r2SCAN+U gives BiGa7Ti8F48 (P-1) a shear modulus of 32 GPa and a Young's modulus of 70 GPa.
DFT-r2SCAN gives ZrTi5C6 (C2/m) a shear modulus of 183 GPa and a Young's modulus of 442 GPa.
DFT-r2SCAN predicts that Ta7Fe6 (R-3m) has a shear modulus of 97 GPa and a Young's modulus of 251 GPa. In the lab, it shows a Young's modulus of 257 GPa (nanoindentation).
DFT-r2SCAN gives SrInGeH (P3m1) a shear modulus of 34 GPa and a Young's modulus of 81 GPa.
DFT-r2SCAN gives YNi4Zn8 (I4/mmm) a shear modulus of 52 GPa and a Young's modulus of 137 GPa.
r2SCAN+U predicts that HfW7Si16O48 (C2) has a shear modulus of 37 GPa and a Young's modulus of 99 GPa.
r2SCAN+D4 gives As2Te (P-3m1) a shear modulus of 25 GPa and a Young's modulus of 62 GPa.
r2SCAN+rVV10 gives InGe2SbTe5 (P3m1) a shear modulus of 13 GPa and a Young's modulus of 36 GPa.
DFT-r2SCAN predicts that TiWCu (P4/nmm) has a shear modulus of 90 GPa and a Young's modulus of 233 GPa.
DFT-r2SCAN gives Ag6ZnIn3 (P21/m) a shear modulus of 25 GPa and a Young's modulus of 67 GPa.
r2SCAN+U predicts that FeZrF6 (P-1) has a shear modulus of 14 GPa and a Young's modulus of 27 GPa.
r2SCAN+rVV10 predicts that ordered In0.5Ga0.5N (Pna21) has a shear modulus of 79 GPa and a Young's modulus of 206 GPa.
DFT-r2SCAN gives chalcopyrite BeGeN2 a shear modulus of 155 GPa and a Young's modulus of 373 GPa.
r2SCAN+rVV10 gives RaCu2BiSb (P4/nmm) a shear modulus of 28 GPa and a Young's modulus of 73 GPa.
DFT-PBEsol predicts that BaTaS3 (P63/mmc) has a shear modulus of 15 GPa and a Young's modulus of 42 GPa.
DFT-r2SCAN gives Fe6Ga (C2/m) a shear modulus of 78 GPa and a Young's modulus of 203 GPa.